monoclinic Mg2GeSiN4 in Pc
functional: PET-OMat-S (machine-learned potential)
volume: 11 Å³/atom

wurtzite InP in P63mc
functional: PET-OMat-S (machine-learned potential)
volume: 26 Å³/atom
experiment: InP (F-43m): volume 25.27 Å³/atom (diffraction)

monoclinic AgNaH2O2 in Pm
functional: SevenNet-l3i5 (machine-learned potential)
volume: 12 Å³/atom

rhombohedral Ti2CaBaO6 in R3m
functional: MACE-MPA-0 (machine-learned potential)
volume: 13 Å³/atom

orthorhombic ZrC2O6 in C222
functional: MACE-MPA-0 (machine-learned potential)
volume: 13 Å³/atom

monoclinic WTa3C2N2 in Cm, -1.2% equibiaxial strain in (100)
functional: DFT-PBEsol
volume: 10 Å³/atom

orthorhombic LaInO3 in Pnma
functional: PET-MAD-S 1.6 (machine-learned potential)
volume: 14 Å³/atom
experiment: volume 13.97 Å³/atom (295 K, diffraction)

MnCd2S3 in I-4m2
functional: DFT-PBEsol
volume: 23 Å³/atom

H2SnMoO6 in R-3
functional: SevenNet-l3i5 (machine-learned potential)
volume: 9 Å³/atom

cubic yttrium monochloride (YCl) in F-43m
functional: r2SCAN+D3(BJ)
volume: 29 Å³/atom

monoclinic AgKGeS3 in P2_1
functional: PBE+D3(BJ)
volume: 24 Å³/atom

orthorhombic Sn5Ge in F222, -2% equibiaxial strain in (001)
functional: PET-OMAD-S (machine-learned potential)
volume: 25 Å³/atom